Computed values

[r²SCAN+rVV10] Sr2(VO)3(SeO3)5 [No. 62]: cohesive energy per atom = 4.86 eV atom⁻¹
[LDA] SrCrO4 [P21/c]: cell parameter a = 6.572 angstrom, unit cell dimension b = 7.244 angstrom, c-axis length = 8.404 angstrom, β angle = 126.60 deg; vs experiment: a = 7.065, b = 7.376, c = 6.741 Å (monazite-type, P21/n setting, powder XRD, on the paper's own axes)
[GGA-PBE] MoBr3 [Pmmn]: Mo spin magnetic moment m_s = 1.60 μB
[BLYP] Cs2AgVS4 [No. 70]: theoretical direct band gap = 1.51 eV
[BLYP] Fe3Al2Si3O12 [No. 230]: Fe spin magnetic moment m_s = 3.46 μB
[GGA-PBEsol] antimony sulfobromide [No. 62]: cell volume per atom = 26.2 Å³ per atom; vs experiment: volume 26.18 Å³/atom (diffraction)
[MS2] K3SmGa3B12S12I [No. 182]: cell volume per atom = 21.0 Å³ per atom; vs experiment: volume 21.05 Å³/atom (293 K, diffraction)
[r²SCANh] MgGa2S4 [C2/c]: theoretical direct band gap = 3.31 eV
[AM05] HoPt2 [Fd-3m]: cell volume per atom = 18.0 Å³ per atom; vs experiment: volume 18.23 Å³/atom (diffraction)
[PBEsol, harmonic, on the crystal relaxed again in that] tetragonal magnesium fluoride: highest Γ-point phonon frequency including LO-TO splitting = 605 cm-1
[vdW-DF-cx] rhombohedral indium monoselenide: cell volume per atom = 29.1 Å³ per atom
[revPBE+D3] Mg7Si4O14(OH)2 [No. 5]: orientation-averaged shear modulus G = 90.9 GPa, tensile modulus (isotropic) = 224 GPa, Poisson's ratio of a randomly oriented polycrystal = 0.232